## Nb3Ir (Pm-3n), -1.2% biaxial strain in the (111) plane
DFT-r2SCAN results
lattice parameter along the a axis: 5.127 Å
mass per unit volume: 11.61 g/cc
mean nearest-neighbour (NN) spacing: 2.634 Å
shortest Nb–neighbor distance in the first coordination shell: 2.564 Å
distance from niobium to the furthest atom in its first coordination sphere: 3.181 Å
out-of-plane strain ε⊥ for the (111) orientation: 1.242 %
experiment: unstrained Nb3Ir (A15, Pm-3n): a = 5.135 Å; unstrained Nb3Ir (Pm-3n): density = 11.52 g/cm³

## U2Co3Al (P63/mmc, #194)
DFT-r2SCAN results
average DOS within approximately ±0.4 eV of the Fermi level: 1.363 states/eV per atom

## Ca2MgPt4Ge3 (P-4m2), -1% biaxial strain in the (110) plane
DFT-HSE06 results
average DOS within approximately ±0.2 eV of the Fermi level: 0.422 states/eV per atom

## rhombohedral S (R-3, #148), at 0.5 GPa
HSE06+D3 results
remark: without LO-TO splitting
highest-frequency Γ mode without LO–TO splitting: 498 cm⁻¹
experiment: S (R-3) at ambient pressure: highest zone-centre phonon = 471 cm⁻¹ (183 K, Raman)

## CaTl2I4 (C2/m)
evGW0@r²SCAN results
theoretical band gap Eg: 4.59 eV

## LaAu4Sn3 (P4/mmm, #123)
DFT-PBEsol results
average DOS within approximately ±0.2 eV of the Fermi level: 0.407 states/eV per atom

## CS2 (Pnma, #62), at 0.5 GPa
MACE-MPA-0+D3(BJ) (machine-learned potential) results
remark: doubtful: it relaxed to a cell whose proportions differ from the given one's by over 8%
softest optical mode frequency at q = 0 (negative if unstable): 43.85 cm⁻¹

## 1T-Sc2CCl2 (P-3m1, #164)
rVV10 results
average electron effective mass: 0.56 m0

## Ti6Ga2C (Fm-3m, #225)
BLYP results
remark: doubtful: it includes the strain energy of another functional's geometry
E_form: -0.39 eV atom⁻¹

## PbCdSn2TeSe3 (Fmmm)
MACE-MPA-0 (machine-learned potential) results
E_form: -0.43 eV atom⁻¹

## MnCo4Pd (P2/m, #10)
SevenNet-0 (machine-learned potential) results
softest optical mode frequency at q = 0 (negative if unstable): 57.01 cm⁻¹

## TiAg8 (I4/mmm, #139)
DFT-PBEsol results
V/N: 16.7 Å³ per atom

## scheelite-type BaMoO4 (I41/a), +3% biaxial strain in the (001) plane
DFT-r2SCAN results
V/N: 17.2 Å³ per atom
experiment: unstrained BaMoO4 (I41/a): volume = 16.67 Å³/atom (298 K, diffraction)

## In4NP2As (Pm, #6)
DFT-PBEsol results
V/N: 23.1 Å³ per atom

## Fe3PtNi2 (P3m1), on the lattice of Ru3PtNi2
DFT-PBEsol results
mean nearest-neighbour (NN) spacing: 2.555 Å
⟨d⟩ from the Fe site to its 12 NNs: 2.633 Å

## ScRhSi (Pnma, #62)
DFT-HSE06 results
E_form: -1.31 eV atom⁻¹